At the r2SCAN+U level, K2NaMnF6 (I4/mmm) shows a V/N of 14 Å^3/atom.

At the r2SCAN level, Na2LiAlF6 (P21/c) shows a V/N of 10 Å^3/atom. As measured, Na2LiAlF6 (P21/c) has a volume of 10.65 Å³/atom (diffraction).

At the r2SCAN+rVV10 level, Sb3AsTe6 (P21/m) shows a V/N of 34 Å^3/atom.

At the r2SCAN+rVV10 level, Ca5Y3S8 (R-3m) shows a V/N of 22 Å^3/atom.